First-principles data

With DFT-PBE, we obtain for a (11-20) slab of rhombohedral NaKCl2 [R-3m] (4.3 Å thick film) an ionization potential (IP) of 6.2 eV. With DFT-PBE, we obtain for a (11-20) slab of rhombohedral InGaPAs [R3m] (8.3 Å thick film) a surface energy per unit area of 0.5 J/m^2. Calculations on GaBP2 [R3m] with DFT-PBE yield an a of 3.546 angstrom, a c of 17.74 angstrom, a calculated density of 3.673 g/cm3, a mean nearest-neighbor separation of 2.084 angstrom and a mean nearest-neighbour (NN) distance of gallium for a coordination number of 4 of 2.292 angstrom. Calculations on a (1 0 0) slab of β-copper gallium oxide (8.0 Å thick film) with DFT-r2SCAN yield a surface energy per unit area of 0.9 J/m^2. With SCAN, we obtain for the (110) surface of WGeSi [I4mm] (11.6 Å film) a vacuum work function of 4.4 eV. Calculations on ilmenite CdSnO3 [R-3] with DFT-PBE (remark: doubtful) yield a harmonic mean of the directional hole effective masses of 2.631 m_e. Calculations on the (100) surface of In2AlP2Sb [I4mm] (7.4 Å film) with rev-vdW-DF2 yield a vacuum work function of 5.1 eV. Measurements on bulk Al2Ru (Fddd) find a band gap of 0.3 eV (polycrystal, 95% dense, Arrhenius fit of resistivity above 500 K). Calculations on a (1 1 0) slab of cubic Al2Ru [Fm-3m] (10.2 Å thick film) with SCAN yield a theoretical E_gap of 0.0 eV. Calculations on hexagonal Cs2TiPCl [P-6m2] with DFT-PBEsol yield a volume of 36 Å3/atom. Calculations on a (1 0 0) slab of alpha-niobium subcarbide [Pnma] (10.9 Å thick film) with DFT-PBE yield a vacuum work function of 3.3 eV. Calculations on a (1 1 0) slab of zinc blende SiGe [F-43m] (7.8 Å thick hydrogen-passivated film) with DFT-PBE yield a CBM depth below vacuum of 3.3 eV. Calculations on a (0 1 0) slab of monoclinic W3Ge2Si4 [C2/m] (9.2 Å thick film) with DFT-r2SCAN (remark: doubtful: it includes the strain energy of another functional's geometry) yield a surface energy per unit area of 2.2 J/m^2. Calculations on a neutral S vacancy in wurtzite CdS [P63mc] (36-atom cell, Cd-rich) with DFT-r2SCAN yield a defect formation enthalpy ΔHf of 1.5 eV. Calculations on tetragonal Sr2SnTiO6 [P4/mmm] with MACE-MPA-0 (machine-learned potential) yield a formation energy from the elements of -2.8 eV atom⁻¹. With WC, we obtain for Sb substituting for Si (site 1 of 2) in TiSiC2 [P3m1] (1 in 8) (remark: doubtful) a total spin moment ms of the cell of 0.010 μB and a max. atomic spin moment ms of 0.001 μB. With WC, we obtain for body-centered cubic potassium metal a DOS near EF (about ±0.4 eV) of 0.759 states/eV per atom. Calculations on the (11-20) surface of layered LiTiO2 [R-3m] (8.6 Å film) with DFT-r2SCAN yield a vacuum work function of 2.8 eV. Calculations on a neutral Eu interstitial in EuRu4P12 [Im-3] (34-atom cell, from the pure elements) with DFT-r2SCAN (remark: doubtful: it includes the strain energy of another functional's geometry) yield a defect formation enthalpy ΔHf of 4.8 eV. With HSE06@PBE, we obtain for a (0 0 1) slab of orthorhombic cesium triiodide [Pnma] (15.1 Å thick film) a CBM depth below vacuum of 3.8 eV. With DFT-HSE06, we obtain for a (11-20) slab of rhombohedral Hg2Zn2Se2TeS [R3m] (10.7 Å thick film) a CBM depth below vacuum of 4.4 eV. Calculations on tetragonal CsKF2 [P4/mmm] with DFT-PBEsol (remark: without LO-TO splitting) yield a highest Γ-point phonon frequency of 202 cm-1. With PBE+D3(BJ), we obtain for phosphorus at the selenium position (P_Se) in trigonal Hf2SeTe3 [P3m1] (on 1 of 4 sublattice sites) a DOS near EF (about ±0.4 eV) of 0.408 states/eV per atom. With DFT (LDA), we obtain for an ultrathin sheet of monoclinic TiVP2Te6 [C2] (1 monolayer) (remark: doubtful: it includes the strain energy of another functional's geometry) a formation energy from the elements of 0.0 eV atom⁻¹. Calculations on rhombohedral Co4Si3Ge [R3] with DFT-PBE yield a formation energy from the elements of -0.5 eV atom⁻¹. Calculations on Al2CO [P-6m2] with CHGNet 0.3.0 (machine-learned potential) yield a volume of 11 Å3/atom. Calculations on a (11-20) slab of rhombohedral PtTe [R-3m] (7.9 Å thick film) with WC (remark: doubtful: it includes the strain energy of another functional's geometry) yield a surface energy per unit area of 1.0 J/m^2. Calculations on a neutral molybdenum vacancy (V_Mo) in hexagonal KMo3Se3 [P6_3/m] (vs. pure elements, 28 atoms/cell) with DFT-r2SCAN (remark: doubtful) yield a defect formation enthalpy ΔHf of 2.3 eV. With rev-vdW-DF2, we obtain for an ultrathin sheet of monoclinic MoReS4 [Cm] (2-layer) a DOS near EF (about ±0.2 eV) of 0.464 states/eV per atom. With DFT-PBE, we obtain for a (0 0 1) slab of rock salt scandium mononitride (4.5 Å thick film) an ionization potential (IP) of 3.3 eV. With AM05, we obtain for a (0 1 0) slab of monoclinic AlGaAs2 [Cm] (4.0 Å thick film) a CBM depth below vacuum of 3.5 eV. Calculations on a (11-20) slab of hexagonal Nb2MoCN2 [P-6m2] (5.9 Å thick film) with DFT-r2SCAN yield a DOS near EF (about ±0.2 eV) of 0.608 states/eV per atom. Calculations on a neutral Te-on-Se antisite (next to 3 Bi and 3 Sb) in a sheet of Bi2Sb2Se3Te3 (20-atom cell) with DFT (LDA) (remark: doubtful) yield a CBM depth below vacuum of 5.2 eV.